DFT results

r2SCAN predicts that MgPtIn [F-43m] has an enthalpy of formation of -0.7 eV per atom.

an estimate of Eu²⁺'s light (r2SCAN+U ΔSCF and a learned potential's force constants) predicts that K3AlO3 [C2/m] has an estimated Eu²⁺ Stokes shift of 0.29 eV and an estimated spectral width of the luminescence band of divalent europium at 300 K of 224 meV.

HSE06+D3 predicts that TlOBr [Pmmn] has a calculated bandgap energy of 1.7 eV.

VASP (PBEsol) gives GaSb (dopant: Zn, doping density: 10^20.18/cm³, growth: 700 °C at anion share 0.6) (remark: in holes, at the solubility limit) a log10 of the doping limit in cm⁻³ of 20.72.

r2SCAN gives InSe: monolayer InSe with 2 O added and 1 Se removed, structure b00c99 a total energy change from the initial state of -1.60 eV.

BEEF-vdW predicts that YCu2TlP2 [P-3m1] has a net spin moment of 0.0 μB per atom.

r2SCAN predicts that Eu2H2S [P-3m1] has a crystal elongation from the Wulff construction of 1, a flatness of the equilibrium crystal habit of 1.06, a fraction of the Wulff shape covered by the predominant {hkl} family of 84 %, a weighted surface energy γ̄ (Wulff shape) of 0.52 J/m^2, an energy of formation of a 5 nm nanocrystal of -1.285 eV per atom and a sphericity of the equilibrium crystal shape of 0.84.

r2SCAN gives Bi3Rh3W5O24 [P1] a volume of 13 Å^3/atom.

r2SCAN+rVV10 predicts that NaAlS2(10-10) surface [P3m1] (remark: may be polar) has a surface energy γ of 0.2 J/m^2.

r2SCAN gives Sn(TeO3)2 [P-3] a crystallographic density Dx of 4.94 g/cc, a formation energy ΔEcp relative to the most competing phases of 110 meV atom⁻¹ and a crystal binding energy relative to isolated atoms of 3.99 eV per atom.

r2SCAN gives BaScCu4 [P6/mmm] a net spin moment of 0.0 μB per atom.

PBE gives SrAu3Ge [P4/nmm] a volume of 23 Å^3/atom. Experimentally, it has a volume of 21.63 Å³/atom (295 K, diffraction).

Our DFT code (r2SCAN) predicts that WS2 (dopant: As, doping density: 10^19.5/cm³, growth: 1100 °C at anion share 0.85) (remark: an upper limit) has a log₁₀(compensating charge density/cm⁻³) of 12.

r2SCAN+rVV10 predicts that Th2N2S [P-3m1] has a crystallographic density Dx of 9.04 g/cc, a formation energy ΔEcp relative to the most competing phases of -284 meV atom⁻¹ and a crystal binding energy relative to isolated atoms of 7.39 eV per atom. As measured, it has a density of 9.04 g/cm³ (Ce2O2S type, X-ray density, X-ray diffraction).

r2SCAN+D4 predicts that LiScZrTe4 [P3m1] has an enthalpy of formation of -1.2 eV per atom.

r2SCAN gives Pr2Rh3Ge5 [Ibam] (remark: 4f moments left out; the magnetic order is undecided) a net spin moment of 0.0 μB per atom.

PBE gives CsIr2PS(001) surface [I4mm] (another cut) a surface energy γ of 0.4 J/m^2.

VASP (PBE, half hole) gives the HO–Si–O–Si–OH dimer under −1% strain an O(1s) core-electron binding energy shift of 0.86 eV.

r2SCAN+rVV10 predicts that Sc3PbH [Pm-3m] has a crystallographic density Dx of 6.16 g/cc, a formation energy ΔEcp relative to the most competing phases of 76 meV atom⁻¹, a crystal binding energy relative to isolated atoms of 4.10 eV per atom and a density of states at the Fermi level of 0.60 per eV per atom.

r2SCAN gives FeCrF4 [C2/m] a crystallographic density Dx of 4.10 g/cc, a formation energy ΔEcp relative to the most competing phases of 125 meV atom⁻¹ and a crystal binding energy relative to isolated atoms of 4.48 eV per atom.

r2SCAN+rVV10 gives 3R-silver indium oxide(01-15) surface a surface energy γ of 1.2 J/m^2.

Our DFT code (PBEsol) predicts that Si: silicon with 3 Si added, in charge state +2, structure d388e3 has a total energy change from the initial state of -0.75 eV.

Our DFT code (PBE) predicts that TaC/AlN (11 ML)/GaN at −2% strain with In in plane 2 of the channel (remark: planes in order from the GaN) has a sheet electron density of 18.8 10¹²/cm², a mean barrier height ⟨ΦB⟩ of 2.12 eV, a minimum buckling height of the nitride planes of 0.61 Å, a 2D electron gas depth of 3.80 Å and a subband energy separation of 1.01 eV.

r2SCAN+rVV10 gives Cs2PdBr4F2(100) surface [I4/mmm] a surface energy γ of 0.2 J/m^2.